Computed values

scandium gallium aluminum nitride (Sc2GaAl3N6) (space group #8) by optB88-vdW → calculated bandgap energy 1.65 eV
ordered GaTe0.5Se0.5 (space group #164), -2% biaxial strain in the (0001) plane by LDA → calculated lowest direct bandgap 0.650 eV [measured: GaTe0.5Se0.5 (alloy, monoclinic, C2/m): band gap 1.8 eV (nanostructure, photoluminescence)]
L12 In3Y by PBEsol → electronic density of states near the Fermi level (within about 0.2 eV) 0.443 states/eV per atom, average electron speed at the Fermi level 7.249 10⁵ m/s, directionally averaged bare plasma frequency 6.445 eV, product of resistivity and electron mean free path, averaged over directions 10.76 10⁻¹⁶ Ω m²
ordered PbZr0.6Ti0.4O3 (space group #160), +2.4% biaxial strain in the (0001) plane by PBE → calculated bandgap energy 2.63 eV
ordered Ga0.75Al0.25P0.25As0.75 (space group #8) by PET-OMAD-S (machine-learned potential) → ΔHf -0.36 eV/atom
ZnLi2OSe (space group #123), +2.4% uniaxial strain along [100], other dimensions held by PBE+U → strain energy 2.682 meV per atom, σ_uniaxial (tensile > 0) 2.681 GPa
titanium molybdenum nitride (Ti3MoN2) (space group #7) by PBE → V/N 12.5 Å³ per atom
Mg6As3Bi (space group R-3m) by PBEsol → ΔHf -0.35 eV/atom